First-principles data

Q: What does HSEsol give for CSe<sub>2</sub> (carbon diselenide) (space group Pa-3)?
A: The mean electron mass is 1.57 electron masses.

Task: estimate the r2SCAN-L result for CoNi3 (space group I4/mmm).
Answer: density of states within about 0.2 eV of the Fermi level 1.203 states/eV per atom, spin polarisation near the Fermi level -74.55 % and largest spin moment on one atom 1.760 μB
In the lab, CoNi3 (alloy, Fm-3m) shows an ordered moment of 1.9 μB (for Co, neutron diffuse scattering).

Q: What does rVV10 give for CsCl-type CoFe (+0.8% [001] uniaxial strain)?
A: The volume is 12 Å³ per atom.
Experimentally, unstrained CoFe (Pm-3m) has a volume of 11.66 Å³/atom (diffraction).

Task: estimate the RPA@r2SCAN result for Ti<sub>4</sub>AlC<sub>2</sub>S (space group P-6m2).
Answer: energy of formation -1.1 eV per atom